crystal, symmetry, system, expt., method, remark, result
Zr5In, Cmmm, -, -, DFT-r2SCAN, -, atomic volume 22.8 Å³ per atom
MgO2, Pnnm, -, "MgO2 (Pa-3): optical gap 4.41 eV (nanostructure, UV-Vis absorption)", DFT-HSE06, -, computed energy band gap 5.81 eV
L12 Ni3Ge, -, -, -, DFT (LDA), -, DOS near E_F (about ±0.2 eV) 0.559 states/eV per atom; average electron speed at the Fermi level 1.475 10⁵ m/s
Al6TeO12, R-3, -, -, HSEsol, -, computed E_g^dir 5.826 eV; m_h* (harmonic average over directions) 1.145 m_e; polycrystalline shear modulus in the Voigt-Reuss-Hill approximation 129.7 GPa; Hill-averaged Young's modulus 330.9 GPa; C11 421.5 GPa; C12 149.8 GPa
CdSb2PbO6, R3, -, -, DFT (LDA), -, atomic volume 14.7 Å³ per atom
NiAuAl2, P3m1, -, -, optB88-vdW, -, E_form -0.16 eV/atom
HfAuAl, P63/mmc, -, -, DFT (LDA), doubtful: it includes the strain energy of another functional's geometry, E_form -0.58 eV/atom
MgHfPd2, Fm-3m, -, -, AM05, without LO-TO splitting, highest Γ-point phonon frequency 272 cm⁻¹
MnNiSe2, P-4m2, -, -, rVV10, -, atomic volume 19.0 Å³ per atom
SrGa4O7, C2/c, -, -, DFT-PBEsol, -, wavenumber of the lowest-lying optical phonon at the Brillouin zone centre (negative if imaginary) 71.18 cm⁻¹; ε_∞ (isotropic average) 3.382; zero-frequency electronic refractive index (directional average) 1.839
ZrC, P6/mmm, -, "ZrC (B1, Fm-3m): formation enthalpy -196.6 kJ/mol (298 K)", DFT-PBEsol, -, E_form -0.19 eV/atom
ordered GaP0.25As0.75, I-42m, -, -, DFT-r2SCAN, -, E_form -0.47 eV/atom
3R-MoS2, R3m, at a pressure of 2 GPa, "MoS2 (P63/mmc) at ambient pressure: highest zone-centre phonon 470 cm⁻¹ (300 K, infrared reflectivity)", PET-MAD-S 1.6+D3(BJ) (machine-learned potential), without LO-TO splitting, highest Γ-point phonon frequency 442 cm⁻¹
RbAgSb2S4, C2, -, -, DFT-HSE06, -, wavenumber of the lowest-lying optical phonon at the Brillouin zone centre (negative if imaginary) -57.85 cm⁻¹
ZrSn2S5Se, P3m1, -, -, DFT-PBEsol, doubtful: it includes the strain energy of another functional's geometry, E_form -0.76 eV/atom
BaSrHgP2, Cmc21, -, -, DFT-PBEsol, -, conduction-band effective mass 0.16 m_e
spinel CdIn2O4, Fd-3m, -1% uniaxial deformation along [001], -, DFT-r2SCAN, -, total energy per atom referenced to zero strain 0.368 meV atom⁻¹; axial stress under uniaxial loading (tensile positive) -0.834 GPa
Ca2Pt2Sn, Immm, -, -, HSE12, -, computed energy band gap 0.00 eV
LaAuZnGa2, I-4m2, lattice fixed to that of LaCuZnGa2, -, DFT-PBEsol, -, ρ(300 K) 14.8 μΩ cm
Pb2SnS2Te, P-3m1, -1.2% uniaxial deformation along [0001], -, WC, -, total energy per atom referenced to zero strain 0.576 meV atom⁻¹; axial stress under uniaxial loading (tensile positive) -0.543 GPa
WTlOBr4, C2/m, +1.6% biaxial (100) strain at constant perpendicular cell length, -, DFT (LDA), -, DOS near E_F (about ±0.2 eV) 0.875 states/eV per atom
SnZrCl6, R-3, "+1.6% uniaxial strain along [0001], other dimensions held", -, PET-MAD-S 1.6 (machine-learned potential), -, total energy per atom referenced to zero strain 0.732 meV atom⁻¹; axial stress under uniaxial loading (tensile positive) 0.497 GPa
SrNiZnAl2, I4mm, -, -, DFT-PBEsol, -, a-axis length 4.162 Å; lattice constant c 10.86 Å; calculated density 4.690 g cm⁻³; ⟨d_NN⟩ 2.579 Å
GaAlB2Sb4, Cm, -, -, DFT-PBEsol, -, wavenumber of the lowest-lying optical phonon at the Brillouin zone centre (negative if imaginary) 44.83 cm⁻¹
CsKAuSb, Ama2, -, -, DFT-PBEsol, -, conduction-band effective mass 0.66 m_e
GaVO4, P2/c, -, -, DFT-HSE06, -, computed E_g^dir 2.914 eV
Sr8PtAu, C2/m, -, -, r²SCAN+SOC, -, DOS near E_F (about ±0.4 eV) 0.872 states/eV per atom
Cs3K2AgSb2, R-3m, -, -, DFT (LDA), -, compression modulus 19 GPa
NaBaSF, P4/nmm, +2.4% uniaxial deformation along [001], -, DFT-r2SCAN, -, total energy per atom referenced to zero strain 1.762 meV atom⁻¹; axial stress under uniaxial loading (tensile positive) 1.072 GPa
RbCdCl3, P63/mmc, (10-10)-plane biaxial strain: +1.5%, -, DFT-HSE06, -, computed energy band gap 4.85 eV
Nb3Se, Pm-3n, -, -, DFT-PBEsol, -, wavenumber of the lowest-lying optical phonon at the Brillouin zone centre (negative if imaginary) 110.5 cm⁻¹
Sr2ThLi2S5, C2/m, -, -, r²SCAN+D4, doubtful, m_h* (harmonic average over directions) 0.735 m_e